triclinic magnesium pyrovanadate, +1% uniaxial strain along [010], other dimensions held by DFT (PBEsol) => energy relative to the unstrained cell 0.507 meV/atom, uniaxial stress, positive in tension 1.331 GPa
Ti3VCrN5 in R3m by DFT (PBEsol) => density of states within about 0.2 eV of the Fermi level 0.484 states/eV per atom, spin polarisation near the Fermi level 1.98 %, largest spin moment on one atom 1.901 μB
CrAs2 (chromium diarsenide) in Pa-3, cubic by rSCAN (remark: doubtful: it includes the strain energy of another functional's geometry) => energy of formation -0.1 eV per atom
Ba2Sc2O5 in Pbam, at 6 GPa by RS-DDH => calculated smallest direct gap 4.938 eV, median energy of the optical transitions 10.68 eV
SnZnSCl2 in Cmcm, orthorhombic, +0.8% uniaxial strain along [001] by rev-vdW-DF2 => energy relative to the unstrained cell 0.165 meV/atom, uniaxial stress, positive in tension 0.327 GPa
MgInSnSb in P4mm by DFT (PBEsol) => energy of formation -0.1 eV per atom
SnBr2 (tin(II) bromide) in Pnma, orthorhombic, +1.5% uniaxial strain along [001] by evGW@r2SCAN => calculated smallest direct gap 3.823 eV [experiment: unstrained SnBr2 (Pnma): band gap = 3.4 eV]
CuAgIrCo in Pmm2, orthorhombic by HSE12s (remark: doubtful: it relaxed to a cell whose proportions differ from the given one's by over 8%) => net moment 0.9 μB per atom
Sn2VTi5O2 in Amm2, orthorhombic, at 9 GPa by DFT (r2SCAN) => density of states within about 0.2 eV of the Fermi level 0.623 states/eV per atom
Cd7S2Se2Te3 in R3m, rhombohedral by DFT (r2SCAN) => volume 30 Å³ per atom
CuZr3N in Cmcm, orthorhombic by DFT (r2SCAN) (remark: without LO-TO splitting) => top optical phonon 517 cm⁻¹
Ga2In4P5As in P3m1, trigonal, +4.5% uniaxial strain along [1-100], other dimensions held by hybrid DFT (HSE06) => calculated smallest direct gap 0.606 eV, energy relative to the unstrained cell 18.66 meV/atom, uniaxial stress, positive in tension 5.289 GPa
PbSiAs2 in I-42d, tetragonal by HSEsol => calculated smallest direct gap 0.426 eV
Al5Ir in P4/mmm, tetragonal by MS2 => density of states within about 0.2 eV of the Fermi level 0.318 states/eV per atom
Ba2CaUO6 in Fm-3m by MACE-MPA-0 (machine-learned potential) => volume 17 Å³ per atom
Hg4Cd2Se3S3 in P1, triclinic by Stillinger-Weber (force field) => volume 26 Å³ per atom
C2Cl4N3P in Cmcm by r2SCAN+D3(BJ) => calculated band gap 4.0 eV
C8H6F3NO in P-1, triclinic, at 1.5 GPa by r2SCAN+D3(BJ) (remark: doubtful: two programs disagree under rVV10) => lattice constant b 6.857 Å, lattice constant c 10.70 Å, change in volume -9.037 %
TaPd in P4/nmm by DFT (PBEsol) => volume 16 Å³ per atom
Sr2AlNbO6 (strontium aluminum niobate) in P4/mmm, tetragonal, -2% uniaxial strain along [001] by SevenNet-l3i5+D3(BJ) (machine-learned potential) => energy relative to the unstrained cell 2.747 meV/atom, uniaxial stress, positive in tension -3.479 GPa
TaCd2ScO6 in P4/mmm, tetragonal by DFT (PBEsol) => density of states within about 0.2 eV of the Fermi level 0.166 states/eV per atom
TaMo2TiSi4 in Pmm2, orthorhombic by DFT (r2SCAN) => volume 15 Å³ per atom
SnPb3SeTe3 in R3m, rhombohedral by DFT (LDA) (remark: doubtful: the gap is so narrow that the bands may be inverted) => hole mass (harmonic mean over directions) 0.059 m_e
PdNiCuIn in Pmmm by N12 => energy of formation -0.3 eV per atom
PbCl2F in I4/mmm by hybrid DFT (HSE06) => energy of formation -1.3 eV per atom
TlNbO4 in P2/c, on the lattice of InNbO4 by hybrid DFT (HSE06) => calculated smallest direct gap 4.030 eV
Ba5Se4Te in I4/m, tetragonal by GW (G0W0 from r2SCAN) => calculated smallest direct gap 3.339 eV
Bi2Sc6SbTe3 in C2/m, monoclinic, -1.5% biaxial strain in the (001) plane by DFT (r2SCAN) => lattice constant a 7.171 Å, lattice constant b 12.38 Å, lattice constant c 7.345 Å, density 6.419 g/cm³, mean distance to the nearest neighbour 2.914 Å, shortest distance from Bi to its first shell of neighbours 2.947 Å
MgSn2Se3 in C2/m, Imm2 order by MACE-MPA-0 (machine-learned potential) => volume 26 Å³ per atom
Al2AgNi6 in Fmmm, orthorhombic by DFT (r2SCAN) (remark: doubtful: it includes the strain energy of another functional's geometry) => energy of formation -0.2 eV per atom
AlN (aluminum nitride), +4.5% shear strain between [1-100] and [11-20] by TM => mean electron mass 0.30 electron masses
ZnBa2O3 in Immm, orthorhombic, +1% uniaxial strain along [100] by DFT (r2SCAN) => volume 18 Å³ per atom [experiment: unstrained ZnBa2O3 (C2/c): volume = 17.36 Å³/atom (diffraction)]